- sphalerite-type CdTe, applied [110]–[001] shear of +0.75%: PET-OMAD-S (machine-learned potential) energy relative to the unstrained cell 0.102 meV/atom, shear stress 0.135 GPa
- BeSiBi2 in I-42d: PET-OMAD-S (machine-learned potential) shear modulus (Hill average) 28.26 GPa, Young's modulus (Hill average) 71.72 GPa, elastic constant C11 75.57 GPa, elastic constant C12 38.42 GPa, elastic constant C13 39.30 GPa, elastic constant C33 80.71 GPa
- Cd4MgS2Se3 in R3m, [0001] axis strained uniaxially by -4.5%: DFT (PBEsol) (remark: without LO-TO splitting) highest zone-center phonon 314 cm-1
- NiIr5 in P4/mmm, (110) in-plane biaxial strain of +2%: HSE06 hybrid DFT computed band gap 0.00 eV
- CoSi in Pnma: GFN1-xTB (tight binding) (remark: doubtful: it relaxed to a cell whose proportions differ from the given one's by over 8%) volume 12.6 Å³/atom
- AlScN2 in P4/nmm: r2SCAN meta-GGA computed band gap 0.64 eV
- SnPdSc in F-43m, using the ScNiSn cell parameters: r2SCAN meta-GGA resistivity at 300 K 24.6 μΩ cm
- Ni2Co in I4/mmm, (001) in-plane biaxial strain of +1%: DFT-LDA magnetic moment 1.01 μB/atom
- InVZr2 in P4/mmm: DFT (PBEsol) elastic constant C13 100.5 GPa, elastic constant C33 120.9 GPa, elastic constant C44 50.50 GPa, Drude plasma energy (mean over directions) 3.696 eV, Drude plasma energy (in the basal plane) 4.285 eV, Drude plasma energy (along c) 2.064 eV
- Al2Ru3Ta in P4/mmm: r2SCAN meta-GGA lattice constant a 3.071 Å, lattice constant c 9.016 Å, density 10.51 g/cm³, mean distance to the nearest neighbour 2.625 Å, mean distance from Al to its 14 nearest neighbours 2.803 Å
- GaAl3P3Sb in Pmm2, on the lattice of GaAl3P3As: r2SCAN meta-GGA computed smallest direct gap 1.077 eV
- Al4CuAg2 in P4/mmm: r2SCAN meta-GGA volume 16.2 Å³/atom
- CaMgSe2 in R3m: DFT (PBEsol) (remark: doubtful) lattice thermal conductivity along the c axis at 300 K 2.490 W/(m K)
- Lu4SnC2As in P-6m2: DFT (PBEsol) elastic constant C33 200.8 GPa, elastic constant C44 67.96 GPa, Poisson's ratio (Hill average) 0.227, longitudinal speed of sound in a polycrystal 4.275 km/s, transverse speed of sound in a polycrystal 2.542 km/s, elastic Debye temperature 314.2 K
- B3PAsSb in Cm: r2SCAN meta-GGA lattice constant a 11.38 Å, lattice constant b 3.426 Å, lattice constant c 4.867 Å, density 5.035 g/cm³, mean distance to the nearest neighbour 2.029 Å, β of the conventional cell 115.3 °
- Y3PSe2 in P-3m1, using the Y3PS2 cell parameters: r2SCAN meta-GGA resistivity from phonons at 300 K (in the basal plane) 18.16 μΩ cm, resistivity from phonons at 300 K (along c) 16.60 μΩ cm, electron-phonon coupling constant λ 0.393, electrons' mean free path at 300 K 7.757 nm
- Ag2Al2S3Se in C2: MGGAC (remark: doubtful) hole mass (harmonic mean over directions) 1.284 m_e
- Cd3Mg3S5Se in P3m1: HSE06 hybrid DFT computed band gap 2.75 eV
- full-Heusler GaRu2V: DFT (PBEsol) density of states within about 0.2 eV of the Fermi level 0.211 states/eV per atom, mean Fermi velocity 4.066 10⁵ m/s
- BiIn2LaTe2S2 in P2/m: PET-OMat-S (machine-learned potential) bulk modulus 31 GPa
- tetragonal Fe2B in I4/mcm: r²SCAN+rVV10 density of states within about 0.2 eV of the Fermi level 0.471 states/eV per atom, spin polarisation near the Fermi level -52.21 %, largest spin moment on one atom 2.440 μB [measured: ordered moment 1.9 μB (tetragonal CuAl2-type, for Fe)]
- PbLi3 in Fm-3m, pressurized to 3 GPa: AM05 volume 16.9 Å³/atom [measured: PbLi3 (Fm-3m) at ambient pressure: volume 18.69 Å³/atom (diffraction)]
- Sc3Zr2TiCo6 in Cmmm, -2.4% biaxial strain in the (001) plane: r2SCAN meta-GGA (remark: doubtful) longest distance from Ti to its first shell of neighbours 2.642 Å, strain normal to the (001) plane 1.487 %
- SnLa2MgO6 in R-3, +2.4% [0001] uniaxial strain, lateral dimensions fixed: PBEsol+D3(BJ) computed smallest direct gap 4.225 eV
- FrRbAg2TeSe in C2/m: HSE06 hybrid DFT (remark: doubtful: it includes the strain energy of another functional's geometry) energy of mixing from FrRbAg2Te2 and FrRbAg2Se2 in the P-3m1 structure 5.990 meV/atom
- PtCo2FeN in P4/mmm: SevenNet-0 (machine-learned potential) shear modulus (Hill average) 72.13 GPa, Young's modulus (Hill average) 192.0 GPa, elastic constant C11 365.8 GPa, elastic constant C12 117.6 GPa, elastic constant C13 127.3 GPa, elastic constant C33 251.3 GPa
- ε-Ti2N in P42/mnm, -3% biaxial strain in the (110) plane: DFT-LDA density of states within about 0.2 eV of the Fermi level 0.464 states/eV per atom, energy relative to the unstrained cell 39.40 meV/atom, mean in-plane stress, positive in tension -18.61 GPa
- Sc3Ni2Zn in P4/mmm, +1.2% biaxial strain in the (100) plane: PET-OMat-S (machine-learned potential) (remark: without LO-TO splitting) highest zone-center phonon 249 cm-1
- NbAg3Se2Te2 in Cmm2: rSCAN (remark: doubtful: it includes the strain energy of another functional's geometry) formation energy -0.41 eV/atom
- Sc3Hf2AlRh6 in Immm, -3.6% biaxial strain in the (010) plane: r2SCAN meta-GGA volume 16.1 Å³/atom
- Zn2MgN2 in P-3m1, (0001) in-plane biaxial strain of -1%: HSE06 hybrid DFT computed smallest direct gap 1.443 eV
- In2Ga2Sb3As in P3m1: DFT (PBEsol) formation energy -0.06 eV/atom